Ca₆As₂Cl₃Br₃ (space group #47) | PBEsol | volume per atom 27.6 A^3/atom
Ti₅Ga₄ (space group #193), -2.4% biaxial strain in the (0001) plane | PET-MAD-S 1.6 (machine-learned potential) | volume per atom 15.3 A^3/atom; vs experiment: unstrained Ti5Ga4 (P63/mcm): volume = 16.21 Å³/atom (diffraction)
B₂NP (space group #160) | LDA | volume per atom 8.5 A^3/atom
PbZn₂SSe₂ (space group #164) | PET-OMAD-S (machine-learned potential) | volume per atom 20.4 A^3/atom